First-principles data

Task: estimate the DFT (LDA) result for TaRuBi (F-43m) (remark: doubtful).
Answer: m_e* 0.22 m_0

Experiment gives unstrained CoGa (Pm-3m) a volume of 11.98 Å³/atom (diffraction).
Task: estimate the DFT (r2SCAN) result for B2 CoGa (Pm-3m) (under uniaxial strain of -1% in the [001] direction).
Answer: mean atomic volume 11.5 Å³/atom

Task: estimate the DFT (r2SCAN) result for bismuth dioxide (C2/c) (remark: doubtful: two programs disagree under PBEsol).
Answer: average lattice thermal conductivity at room temperature 4.939 W/(m K) and average lattice thermal conductivity of the isotopically pure crystal at room temperature 4.941 W/(m K)

Q: What does r2SCAN+SOC give for HfZrMoRh (P4mm) (at 9 GPa)?
A: The mean atomic volume is 17.0 Å³/atom.

Q: What does optB86b-vdW give for ordered Ba2Sn0.5Si0.5Se4 (Pm) (remark: doubtful: it includes the strain energy of another functional's geometry)?
A: The enthalpy of formation is -1.45 eV atom⁻¹.

Q: What does DFT (r2SCAN) give for Ba5CaSi2O2 (Imm2)?
A: The mean atomic volume is 29.1 Å³/atom.

Task: estimate the DFT (r2SCAN) result for MgZn5S4Te2 (P3m1).
Answer: a 4.002 angstrom, lattice constant c 19.93 angstrom, crystal density 4.414 g cm⁻³ and average distance from each atom to its closest neighbor 2.410 angstrom

Q: What does hybrid DFT (HSE06) give for Ag2PbTiS2Se2 (C2) (on the lattice of Ag2PbSnS2Se2)?
A: The calculated lowest direct bandgap is 1.759 eV.

Task: estimate the hybrid DFT (HSE06) result for In2Al3GaAs4P2 (Cm).
Answer: mean atomic volume 23.8 Å³/atom

Task: estimate the DFT (r2SCAN) result for chalcopyrite magnesium silicon arsenide (+5.4% shear deformation between [001] and [100]).
Answer: softest optical mode frequency at q = 0 (negative if unstable) 85.70 1/cm, mean electronic dielectric constant ε_∞ 8.780 and orientationally averaged refractive index in the long-wavelength limit 2.963

Task: estimate the DFT (PBEsol) result for MgRhCu2 (P4/mmm).
Answer: single-crystal elastic constant C13 123.7 GPa, single-crystal elastic constant C33 192.7 GPa, single-crystal elastic constant C44 96.44 GPa, Drude plasma energy ħω_p averaged over directions 5.496 eV, basal-plane Drude plasma energy ħω_p 5.607 eV and intraband plasma energy for polarisation parallel to the c axis 5.268 eV

Q: What does DFT (r2SCAN) give for B4P3Sb (P3m1) (under uniaxial strain of +1% in the [1-100] direction) (remark: without LO-TO splitting)?
A: The top zone-centre optical mode is 794 1/cm.